Calculated properties

r2SCAN meta-GGA gives Co4CrNi [#123] a bulk modulus of 216 GPa.
r2SCAN meta-GGA gives CaIn6La [#123] a bulk modulus of 48 GPa.
r2SCAN meta-GGA gives Ta3CSb [Cmcm] a bulk modulus of 181 GPa.
r²SCAN+rVV10 gives InSbSn2 [#122] a bulk modulus of 42 GPa.
r2SCAN meta-GGA predicts that scandium vanadate [#63] has a bulk modulus of 91 GPa. As measured, ScVO4 (zircon, I41/amd) has a bulk modulus of 178 GPa (300 K, high-pressure powder XRD).
r²SCAN+rVV10 predicts that As5AuBa8 [#82] has a bulk modulus of 33 GPa.
r2SCAN meta-GGA gives SiTa2Zr [#63] a bulk modulus of 177 GPa.
r2SCAN meta-GGA predicts that Cu4Si [#87] has a bulk modulus of 166 GPa.
r2SCAN meta-GGA gives V2AuN [R-3m] a bulk modulus of 196 GPa.
r2SCAN meta-GGA predicts that As2CuSr [#63] has a bulk modulus of 69 GPa.
r²SCAN+rVV10 gives ordered In0.75Ga0.25Bi [#215] a bulk modulus of 23 GPa.
r²SCAN+U predicts that cobalt(II) fluoride [#60] has a bulk modulus of 107 GPa. Measurements on CoF2 (P42/mnm) find a bulk modulus of 104 GPa (at room temperature, by x-ray diffraction under pressure).
r²SCAN+rVV10 gives C20H28Cd3N2O20 [#2] a bulk modulus of 32 GPa.
r2SCAN meta-GGA predicts that Ba2In3Pd2 [#12] has a bulk modulus of 50 GPa.
r2SCAN meta-GGA gives AsBa2CaO6 [#225] a bulk modulus of 122 GPa.
r²SCAN+rVV10 predicts that GaSiTe3 [P-31m] has a bulk modulus of 30 GPa.
r2SCAN meta-GGA predicts that CdS4Sc2 thiospinel has a bulk modulus of 77 GPa.
r2SCAN meta-GGA predicts that Co3FeSi4 [#146] has a bulk modulus of 222 GPa.
r2SCAN meta-GGA gives BaPt3 [#166] a bulk modulus of 88 GPa.
r2SCAN meta-GGA predicts that perovskite strontium hafnium sulfide [#62] has a bulk modulus of 79 GPa.
r²SCAN+rVV10 gives Ga2Se2SrTe2 [#66] a bulk modulus of 32 GPa.
r2SCAN meta-GGA predicts that BaO6RhTe [#149] has a bulk modulus of 98 GPa.
r2SCAN meta-GGA gives As2CoNiTi4 [#6] a bulk modulus of 153 GPa.
r²SCAN+rVV10 predicts that Co3Sr2 [#164] has a bulk modulus of 41 GPa.